First-principles data

r2SCAN+rVV10 predicts that KLaSi(CN2)4 (P21212) has a calculated direct band gap of 4.37 eV.

r2SCAN+rVV10 predicts that ordered As₂Te₁.₅S₁.₅ (#11) has a calculated E_gap of 0.00 eV.

r2SCAN gives CaPbZr2O6 (Pmc21) a density ρ of 6.42 g/cm^3, an energy above the lowest-energy combination of other phases of 28 meV per atom and an E_coh per atom of 6.48 eV atom⁻¹.

r2SCAN, quasi-harmonic to first order gives Gd₃YO₆ (#206) a direction-averaged linear expansion coefficient α_L(300 K) computed with the r2SCAN functional of 6.7 ppm/K, a linear thermal expansivity α averaged from 300 K to 1000 K using the r2SCAN meta-GGA of 7.7 ppm/K, a r2SCAN Grüneisen parameter γ at 300 K of 1.27 and a r2SCAN thermal pressure coefficient at 300 K of 2.80 MPa/K.

r2SCAN gives NdFeCoSi2 (I-4m2) (remark: 4f levels left out) a calculated E_gap of 0.00 eV.

r2SCAN gives BaHgO₂ (#166) a κ_ph,a (300 K, r2SCAN BTE) of 5.93 W m⁻¹ K⁻¹, a κ_L along b at 300 K (r2SCAN, phonon BTE) of 5.93 W m⁻¹ K⁻¹, a r2SCAN BTE lattice thermal conductivity along c at 300 K of 9.91 W m⁻¹ K⁻¹, a phonon mean free path at which the normalized cumulative κ_L reaches 0.5 (BTE with r2SCAN, T = 300 K) of 64.6 nm, a directionally averaged lattice thermal conductivity κ_l at 300 K for a monoisotopic composition (Peierls–Boltzmann equation, r2SCAN) of 7.29 W m⁻¹ K⁻¹ and a relative weight of four-phonon processes in the scattering of heat-conducting phonons at 300 K (r2SCAN Boltzmann transport) of 13.6 %.

PBEsol gives the (31-1) surface of Nb2Cr2C3 (C2/m) (no spin) a work function of 4.14 eV.

HSE06 gives double perovskite Ba₂LuTaO₆ a volume of 14.7 Å³ per atom.

r2SCAN+U gives CaV₃O₈ (#2) a G-modulus of 46 GPa and a Young's modulus of 116 GPa.

r2SCAN+rVV10 predicts that NaHf₃S₆ (#164) has a volume of 21.1 Å³ per atom.

r2SCAN gives ErCo₂Si₂ (#139) a bulk modulus B_0 of 164 GPa.

r2SCAN+U, at 300 K with vibrations gives Ni2Mn3O8 (C2/m) a r2SCAN+U volume at 300 K including vibrational effects of 10.08 Å³ per atom.

r2SCAN+rVV10 predicts that In2TeO6 (P321) has a calculated E_gap of 2.10 eV.

r2SCAN gives In4AsP3 (Amm2) an E_f of -0.38 eV atom⁻¹.

r2SCAN gives the (211) surface of Zr₂N (#136) a work function of 3.15 eV.

HSE06+D3 gives InSiTe₃ (#148) an E_f of -0.28 eV atom⁻¹.

r2SCAN+rVV10 predicts that the (0001) surface of hexagonal BaAl2O4 (P63) has a specific surface energy of 1.34 J m-2.

r2SCAN gives Na3BP2 (P21/c) a volume of 22.8 Å³ per atom. In experiments on it, the volume is 23.12 Å³/atom (diffraction).

r2SCAN gives olivine LiScGeO₄ a net magnetic moment μ of 0.00 μB per atom.

HSE06 predicts that LiNi₃O₄ (#12) has a mean free path above which phonons carry half of the heat at 300 K (Boltzmann transport, HSE06) of 51.6 nm, a 4-phonon scattering normalised by total scattering for heat-transporting modes at 300 K (phonon Boltzmann equation, HSE06 hybrid DFT) of 10.2 % and an increase in lattice thermal conductivity on isotopic purification at 300 K (HSE06) of 1.13 %.

r2SCAN predicts that Ta₆Cu₈Be₁₅ (#225) has a density ρ of 9.22 g/cm^3, an energy above the lowest-energy combination of other phases of -45 meV per atom, an E_coh per atom of 4.92 eV atom⁻¹ and a total DOS at the Fermi energy of 0.19 per eV per atom.

r2SCAN predicts that MnRuGe (#12) has a density ρ of 9.10 g/cm^3, an energy above the lowest-energy combination of other phases of 45 meV per atom, an E_coh per atom of 4.72 eV atom⁻¹ and a total DOS at the Fermi energy of 0.39 per eV per atom.

HSE06 predicts that Ba4ZrTi3O12 (I4mm) has a net magnetic moment μ of 0.00 μB per atom.

r2SCAN gives the (001) surface of Cu₂CdSiS₄ (#121) (remark: may be polar) a specific surface energy of 1.31 J m-2.

evGW0 gives Al2GeTe (I-42d) a calculated E_gap of 1.93 eV.

r2SCAN gives TmTa₂N₄ (#63) (remark: 4f moments left out) a net magnetic moment μ of 0.00 μB per atom.

r2SCAN+rVV10 predicts that MgCdS2 (P-4m2) has a volume of 23.7 Å³ per atom.

strained cells' levels (r2SCAN, without spin-orbit coupling) predicts that YBi₃S₆ (#11) has an electron deformation potential of 1.9 eV.

r2SCAN+U predicts that AgMnO2 (C2/m) has an E_f of -1.40 eV atom⁻¹.

r2SCAN+rVV10 predicts that the (001) surface of K₄ZnBi₂ (#20) (remark: may be polar) has a specific surface energy of 0.37 J m-2.

HSE06 gives ordered Al₂CSe₀.₅S₀.₅ (#156) a calculated E_gap of 3.26 eV.

Meep, on r2SCAN predicts that Nd₂Ru₃Pd (#166) has a wire-grid extinction ratio (ER) at λ = 248 nm of 26.7 dB and a TM transmittance of the wire-grid polarizer at 248 nm of 50 %.